crystal & space group & method & result & expt. \\
\hline
Zr$_6$RuZn$_2$ & #189 & r²SCAN & calculated E$_{gap}$ 0.00 eV & - \\
NbIrSb & #216 & PBE & net magnetization 0.12 Bohr magnetons per atom & - \\
Lu$_2$NiMnO$_6$ & #146 & r2SCAN+U & maximum atomic magnetic moment μ$_{max}$ 2.73 Bohr magnetons; magnetization 0.53 T; ferromagnetic stabilization energy relative to the lowest competing magnetic order 10 meV per magnetic atom & Lu2NiMnO6 (P21/c): saturation moment per atom 0.52 μB (2.5 K, magnetometry) \\
Cr$_2$TaWO$_8$ & #65 & r²SCAN & ρ 7.71 g/cm³; cohesive energy per atom 6.36 eV per atom & - \\
AgOCN & #11 & r²SCAN & ρ 4.19 g/cm³; energy relative to competing phases 231 meV per atom; cohesive energy per atom 4.81 eV per atom & density 4 g/cm³ (cyanate) \\
Cs2GeAs2 & Ibam & r2SCAN+rVV10 & average volume per atom 36.2 Å^3/atom & - \\
Ga$_2$B$_3$P$_5$O$_{20}$ & #5 & r²SCAN & average volume per atom 12.1 Å^3/atom & - \\
delafossite PdCrO$_2$ & - & r²SCAN & ρ 7.08 g/cm³; energy relative to competing phases -23 meV per atom; cohesive energy per atom 5.01 eV per atom; D(E$_F$) 0.13 per eV per atom & - \\
HgB2S4 & I-4 & r²SCAN & formation energy per atom -0.36 eV per atom & - \\
AuPb$_3$ & #121 & r²SCAN & net magnetization 0.00 Bohr magnetons per atom & - \\
Y$_2$Mn$_6$O$_9$ & #12 & r2SCAN+U & formation energy per atom -2.49 eV per atom & - \\
Sr$_2$C$_2$S & #129 & r²SCAN & formation energy per atom -1.05 eV per atom & - \\
LiSrP & #194 & HSEsol & formation energy per atom -1.11 eV per atom & - \\
Li$_4$Co$_3$H$_{12}$ & #229 & r²SCAN & maximum atomic magnetic moment μ$_{max}$ 0.34 Bohr magnetons; magnetization 0.09 T; spin polarization ratio at the Fermi energy (absolute value) 100 %; ferromagnetic stabilization energy relative to the lowest competing magnetic order 25 meV per magnetic atom & - \\
scheelite-type AgIO$_4$ & - & r2SCAN+rVV10 & net magnetization 0.00 Bohr magnetons per atom & - \\
NH$_3$S$_4$Cl$_2$ & #2 & r2SCAN+D4 & ρ 1.96 g/cm³ & - \\
RbNaS3 & Cmc21 & r2SCAN+rVV10 & average volume per atom 26.9 Å^3/atom & - \\
LiOCN & #160 & r²SCAN & average volume per atom 10.8 Å^3/atom & - \\
Cs$_3$SrTlSn$_3$ & #9 & r²SCAN & calculated E$_{gap}$ 0.77 eV & - \\
ScRhGe2 & Pnma & r²SCAN & ρ 7.34 g/cm³; energy relative to competing phases 12 meV per atom; cohesive energy per atom 5.09 eV per atom; D(E$_F$) 0.20 per eV per atom & - \\
Li2ZrP2 & P-3m1 & HSE06 & calculated E$_{gap}$ 0.08 eV & - \\
Y$_2$GeI$_2$ & #164 & HSE06 & calculated E$_{gap}$ 0.55 eV & - \\
Mn$_7$ZrO$_{12}$ & #71 & r²SCAN & maximum atomic magnetic moment μ$_{max}$ 4.04 Bohr magnetons; magnetization 1.10 T; spin polarization ratio at the Fermi energy (absolute value) 99 %; ferromagnetic stabilization energy relative to the lowest competing magnetic order -15 meV per magnetic atom & - \\
TlPb(NO$_2$)$_3$ & #1 & r²SCAN & ρ 4.52 g/cm³; cohesive energy per atom 3.73 eV per atom & - \\
K$_2$Be$_5$C$_3$N$_8$ & #1 & r2SCAN+rVV10 & calculated smallest direct gap 2.52 eV & - \\
Ca$_2$As & #139 & PBE & formation energy per atom -0.95 eV per atom & - \\
Bi4Te3S3 & R3m & r2SCAN+D4 & formation energy per atom -0.35 eV per atom & - \\
RbScO2 & P63/mmc & r2SCAN+rVV10 & formation energy per atom -3.01 eV per atom & - \\
LaRuSi & #129 & r2SCAN+rVV10 & ρ 6.98 g/cm³; energy relative to competing phases -29 meV per atom; cohesive energy per atom 6.08 eV per atom; D(E$_F$) 0.73 per eV per atom & - \\
KCuF4 & P-62m & r²SCAN & maximum atomic magnetic moment μ$_{max}$ 1.12 Bohr magnetons; magnetization 0.00 T; ferromagnetic stabilization energy relative to the lowest competing magnetic order -212 meV per magnetic atom & - \\
ReP & #198 & r²SCAN & formation energy per atom -0.31 eV per atom & - \\
Al$_9$O$_3$N$_7$ & #160 & r²SCAN & ρ 3.38 g/cm³; energy relative to competing phases 43 meV per atom; cohesive energy per atom 5.94 eV per atom & Al9O3N7 (27R, R-3m): density 3.306 g/cm³ (calculated from lattice parameters) \\